First-principles data

| Compound | Space group | Case | experimental value | Functional | Remark | Result |
|---|---|---|---|---|---|---|
| HfSiO4 | Cmmm | (010) surface, 9.8 Å film | - | DFT (LDA) | doubtful: it includes the strain energy of another functional's geometry | surface energy 1.8 J/m² |
| InAlSb2 | P-4m2 | under +1% of biaxial strain in the (001) plane | - | DFT (PBE) | - | calculated widest gap near the Fermi level 0.546 eV; calculated gap between filled and empty levels 0.546 eV |
| φ-AgIn2 | - | - | - | PW91 | doubtful: it includes the strain energy of another functional's geometry | formation energy 0.0 eV per atom |
| r-BN | R3m | sheet, 2 layers | - | rev-vdW-DF2 | doubtful | mean electron effective mass 0.95 electron masses |
| SnSiO4 | P-421m | (100) surface, 9.1 Å film | - | HSE06@PBE | - | electron affinity 5.2 eV |
| CdHgSSe (11-20) | R3m | 4.3 Å film | - | PET-OMAD-S (machine-learned potential) | - | surface energy 0.2 J/m² |
| MgZnO2 | P3m1 | N substituting for O (site 6 of 6), 1 in 18 | - | DFT (PBEsol) | doubtful: the moment doesn't fit the electron count, so bands are partly filled on this k-mesh | net spin moment of the cell 0.751 μB; largest spin moment on one atom 0.231 μB |
| TaAs (tantalum arsenide) | I41md | (110) facet, 3.6 Å film | - | DFT (PBEsol) | - | mean distance to the nearest neighbour 2.545 Å; distance between the film's outermost nuclei 3.034 Å; shortest distance between two atoms 2.534 Å |
| MoRu (11-20) | P-6m2 | 8.3 Å film | - | DFT (PBE) | - | density of states within about 0.2 eV of the Fermi level 1.056 states/eV per atom |
| Si (silicon) | - | neutral O(i), 32-atom cell, from the pure elements | - | DFT (PBEsol) | - | formation energy -2.5 eV |
| c-zirconia | - | neutral V(Zr), 24-atom cell | undoped ZrO2 (cubic, Fm-3m): band gap 5.7 eV | DFT (PBE) | doubtful: the moment doesn't fit the electron count, so bands are partly filled on this k-mesh | calculated widest gap near the Fermi level 2.982 eV; calculated gap between filled and empty levels 0.000 eV |
| V2STe2 (11-20) | P-6m2 | 3.8 Å film | - | DFT (PBEsol) | - | net magnetic moment 0.8 μB per atom |
| Sn3GeO8 | Immm | As substituting for O (site 3 of 3), 1 in 16 | - | hybrid DFT (HSE06) | - | calculated widest gap near the Fermi level 0.689 eV; calculated gap between filled and empty levels 0.000 eV |
| TaNbC2 | P4/mmm | - | - | DFT (PBEsol) | - | density of states within about 0.2 eV of the Fermi level 0.331 states/eV per atom; mean Fermi velocity 8.752 10⁵ m/s |
| Ta3NbO10 | Pm | neutral V(O) (site 7 of 10), 28-atom cell, from the pure elements | - | DFT (PBEsol) | - | formation energy 6.0 eV |
| ZrNb3B8 | P6/mmm | neutral V(B) (site 1 of 2), 24-atom cell, from the pure elements | - | DFT (PBE) | - | formation energy 0.9 eV |
| HfTaNbC3 | Imm2 | neutral V(C) (site 2 of 3), 30-atom cell | - | DFT (PBEsol) | - | mean outward shift of the defect site's first shell of neighbours 0.086 Å; largest shift of a host atom 0.117 Å |
| rutile tin dioxide (110) | P42/mnm | 10.1 Å film | SnO2 (rutile, P42/mnm): ionisation energy 8.5 eV | DFT (LDA) | - | ionization potential 7.5 eV |
| BaCd2Sb2 (10-11) | P-3m1 | 3.7 Å film | - | PET-OMat-S (machine-learned potential) | - | surface energy 0.3 J/m² |
| Pb2SSe (110) | P4/mmm | 12.0 Å film | - | PET-OMAD-S (machine-learned potential) | - | surface energy 0.2 J/m² |
| Hf2TiSiO8 | I-4m2 | - | - | DFT (PBEsol) | - | mean electronic relative permittivity 4.508 |
| LiCd (311) | Fd-3m | 7.8 Å film | - | PBE+D3(BJ) | doubtful: it includes the strain energy of another functional's geometry | surface energy 1.1 J/m² |
| TiRuO3 | R3c | - | - | DFT (PBEsol) | - | volume 10 Å³ per atom |
| h-ZrRuP | P-62m | - | - | MS2 | - | density of states within about 0.4 eV of the Fermi level 0.489 states/eV per atom |